Calculated properties

According to HSE06, Pd2TeI2 (I41/amd) has a theoretical minimum direct band gap of 1.35 eV.
According to r2SCAN, orthorhombic Re1 Y3 (Pnma) has a maximum on-site magnetic moment of 0.02 μB, a μ_0M of 0.02 T and a magnitude of the spin polarization at the Fermi level of 2 %.
At the r2SCAN+rVV10 level, hexagonal Cu3 K2 S3 (P6₃/mcm) shows a net magnetic moment μ of 0.00 μB per atom.
According to r2SCAN+rVV10, tetragonal Ga5 V2 (P4/mbm) has a net magnetic moment μ of 0.00 μB per atom.
At the r2SCAN+rVV10 level, rhombohedral zinc orthotellurate (Zn₃TeO₆) (R3) shows a m_h* along the heaviest direction of 6.66 m_0, a VB1–VB2 splitting at the VBM of 0.11 eV, a minimum vertical separation between the two lowest conduction bands near the CBM of 4.30 eV, a closest approach in energy of the top valence band to the next lower band around the VBM of 0.00 eV, an energy of the lowest opposite-spin conduction state above the conduction band minimum of 0.00 eV and an abs(E_v↑ − E_v↓) of 0.00 eV.
According to DD-r2SCANH with spin-orbit coupling, PbZnF6 (R-3) has a theoretical band-gap energy of 6.55 eV.
At the DD-r2SCANH with spin-orbit coupling level, orthorhombic Al1 As2 K2 Na1 (Ibam) shows a difference between the lowest direct and fundamental band gaps (E_dir − E_g) in DD-r2SCANH of 0.14 eV.
At the r2SCAN level, monoclinic lithium hafnate (Li₂HfO₃) (C2/c) shows a mass density of 6.70 g/cc, a signed distance to the hull of all other phases (positive above) of -23 meV per atom and a cohesive energy per atom of 6.01 eV atom⁻¹. In the lab, Li2HfO3 (Cc) shows a density of 6.54 g/cm³ (directly measured, not X-ray density).
At the PBEsol level, tetragonal As2 K1 Sn1 Zn4 (P4/mmm) shows a theoretical band-gap energy of 0.00 eV.
At the r2SCAN level, hexagonal Au1 P1 Sr1 (P6₃/mmc) shows an E_form of -1.05 eV atom⁻¹.
According to r2SCAN+rVV10 with independent particles and HSE06's gap, at long wavelengths, orthorhombic silicon disulfide has an IPA birefringence Δn(0) in the static limit of 0.198 and an independent-particle refractive index in the long-wavelength limit of 2.07.
At the linear response in PBEsol level, Nb6CuGe (Pm-3) shows a λ_e-ph of 2.64.
At the r2SCAN level, orthorhombic lead(II) chloride (treated as non-magnetic) shows an average volume per atom of 26.7 Å³ per atom. In experiments on PbCl2 (Pnma), the volume is 25.91 Å³/atom (diffraction).
At the r2SCAN level, orthorhombic Ga1 In1 Li1 (Cmcm) shows a hyperbolic bandwidth of 0.00 eV, a CIELAB chroma of 2, a CIELAB lightness of 89, a colour coordinate a* of 2, a color coordinate b* of -1 and a lowest principal plasma energy of 6.56 eV.
According to HSE06, monoclinic Ag1 Cs2 F6 Ga1 (C2/m) has a theoretical minimum direct band gap of 4.99 eV.
At the HSE06 level, orthorhombic C1 O5 Pb3 (Cmc2₁) shows a theoretical minimum direct band gap of 3.33 eV and a theoretical E_gap with SO coupling of 3.16 eV.